Crystal & Space group & Case & experiment & Theory & Remark & Result \\
\hline
C10H18Br2N4S2Sn & P-1 & at 0.5 GPa & - & PET-OMat-S+D3(BJ) (machine-learned potential) & - & lowest optical phonon frequency at Γ (imaginary shown as negative) 41.09 cm^-1 \\
Ga2In4As3Sb3 & P3m1 & - & - & PBEsol & - & K0 50 GPa \\
Co4Al3Si & R3 & - & - & HSE06 & - & c33 387.3 GPa; c44 110.2 GPa; νH 0.259; polycrystalline P-wave velocity 7.408 km/s; aggregate shear-wave velocity VS 4.228 km/s; Debye temperature from elastic constants 623.1 K \\
Pd2MnGa & Fm-3m & - & formation enthalpy -218 kJ/mol (L21) & MACE-MPA-0 (machine-learned potential) & - & formation energy from the elements -0.5 eV/atom \\
CBr2Te4 & Pna21 & - & - & rVV10 & without LO-TO splitting & maximum zone-center phonon frequency (no LO-TO splitting) 720 cm^-1 \\
ZnAuSb & P63mc & - & - & PBEsol & without LO-TO splitting & maximum zone-center phonon frequency (no LO-TO splitting) 148 cm^-1 \\
Sr2LaRuO6 & P4/mmm & - & - & r2SCAN & - & volume 16 Å^3/atom \\
alpha-Bi2SeO5 & Aem2 & +5.4% shear strain between [001] and [100] & - & LDA & - & calculated lowest direct bandgap 2.966 eV \\
Sr2LiAgP2 & Pmm2 & - & - & PET-MAD-S 1.6 (machine-learned potential) & - & formation energy from the elements -1.0 eV/atom \\
Li3MgPt4Zn4 & Cm & - & - & r2SCAN & - & density of states within about 0.4 eV of the Fermi energy 0.231 states/eV per atom; polycrystalline shear modulus in the Voigt-Reuss-Hill approximation 44.42 GPa; Young's modulus E in the Hill approximation 118.2 GPa; νH 0.331; polycrystalline P-wave velocity 4.031 km/s; aggregate shear-wave velocity VS 2.028 km/s \\
Pb5ZnSe6 & C2/m & - & - & evGW0@PBEsol & - & calculated lowest direct bandgap 0.900 eV \\
CsRb2ReO4 & P-421m & - & - & vdW-DF2 & doubtful & electron band mass 3.00 m0 \\
Hf2CrNi & P4/mmm & on the lattice of Hf2CrPt & - & LDA & - & density of states within about 0.2 eV of the Fermi energy 1.196 states/eV per atom; average vF 2.780 10⁵ m/s; spin polarization near the Fermi level -28.01 %; largest local magnetic moment (spin contribution) 1.007 Bohr magnetons \\
Co3Pt5 & Pmm2 & - & - & HSE06 & doubtful: the cell isn't fully relaxed & net magnetization 1.1 μB per atom \\
SrLaAgSTe2 & Cmcm & - & - & PET-OMAD-S (machine-learned potential) & - & volume 28 Å^3/atom \\
Ca3SeTe2 & P-3m1 & - & - & LDA & - & calculated VBM–CBM gap 1.4 eV \\
BePbHgSe3 & Cm & on the lattice of BeCdHgSe3 & - & PBEsol & - & calculated lowest direct bandgap 1.490 eV \\
Ca2MnS3 & C2/m & at 4 GPa & - & PBEsol & - & electron band mass 0.58 m0 \\
GaBN2 & P3m1 & +1% biaxial strain in the (0001) plane & - & WC & - & electron band mass 0.36 m0 \\
cubic SrVO3 & Pm-3m & +4.5% shear strain between [110] and [001] & - & vdW-DF2 & - & calculated VBM–CBM gap 0.0 eV \\
CoNi5Si3 & I-4m2 & - & - & PBEsol & - & density of states within about 0.2 eV of the Fermi energy 0.437 states/eV per atom; polycrystalline shear modulus in the Voigt-Reuss-Hill approximation 61.12 GPa; Young's modulus E in the Hill approximation 165.7 GPa; c11 288.6 GPa; c12 139.3 GPa; c13 145.1 GPa \\
Sc2ZrNiCu2Ga3 & Cm & - & - & SevenNet-0 (machine-learned potential) & - & K0 105 GPa \\
Au2InGaS4 & I-42m & - & - & LMBJ & - & electron band mass 0.12 m0 \\
Ca4V3O10 & I4/mmm & - & - & SevenNet-0 (machine-learned potential) & - & lowest optical phonon frequency at Γ (imaginary shown as negative) 51.94 cm^-1 \\
NbRuCoGa & F-43m & - & - & r2SCAN & - & calculated VBM–CBM gap 0.0 eV \\
Ca2LaNbO6 & C2/m & - & - & MACE-MPA-0 (machine-learned potential) & - & formation energy from the elements -3.1 eV/atom \\
Ta4B3P & R-3m & - & - & r2SCAN & - & density of states within about 0.2 eV of the Fermi energy 0.207 states/eV per atom \\
Ru2Co3Si10 & R-3m & - & - & PBEsol & - & density of states within about 0.4 eV of the Fermi energy 0.362 states/eV per atom \\
SO2 & Aea2 & - & volume 18.45 Å³/atom (143 K, diffraction) & PET-MAD-S 1.6+D3(BJ) (machine-learned potential) & - & volume 18 Å^3/atom \\
In2H2FBr3 & P3m1 & - & - & r²SCAN+D3(BJ) & doubtful & electron band mass 0.79 m0 \\
PbReF6 & R-3m & - & - & PBEsol & - & polycrystalline shear modulus in the Voigt-Reuss-Hill approximation 10.32 GPa; Young's modulus E in the Hill approximation 29.37 GPa; c11 72.24 GPa; c12 62.19 GPa; c13 46.61 GPa; c33 132.0 GPa \\
YAlTa2O8 & P2 & - & - & WC & - & calculated lowest direct bandgap 3.862 eV \\